DFT results

compound, space group, system, experimental value, theory, remark, result
ordered NiGe0.25Si0.75, Pm, -, -, RPBE, doubtful: it includes the strain energy of another functional's geometry, E_form -0.40 eV atom⁻¹
L10 CuNi(1 1 0) slab, -, 15.7 Å thick film, -, DFT (r2SCAN), -, work function Φ 4.90 eV
Sc2GeSiO7, Cm, -, -, MACE-MPA-0 (machine-learned potential), -, K0 148 GPa
Zr2CN(1 1 0) slab, P4/mmm, 11.5 Å thick film, -, r²SCAN+SOC, doubtful: it includes the strain energy of another functional's geometry, surface energy 1.58 J m⁻²
TiSiO4 (titanium orthosilicate), C2/m, "(1 0 0) surface, 13.3 Å thick film", -, DFT (r2SCAN), -, mean nearest-neighbor separation 1.792 Å; extent of the slab's atomic coordinates along the surface normal 11.95 Å; separation of the closest pair of atoms 1.663 Å
WGeSi, I4mm, -, -, PET-MAD-S 1.6 (machine-learned potential), -, elastic tensor component C44 151.9 GPa
Ti3CN2, P21/m, -, -, DFT (PBEsol), -, density of states within about 0.4 eV of the Fermi energy 0.351 states/eV per atom
MoSSe, P-6m2, "chlorine atom occupying a selenium lattice site, 1 out of 8", "MoSSe (P3m1): band gap = 1.96 eV (film, 1 layer, 13 K, scanning tunnelling spectroscopy)", r²SCAN+D3(BJ), -, calculated largest eigenvalue gap in the neighborhood of the Fermi level 0.761 eV; calculated HOMO-LUMO gap 0.000 eV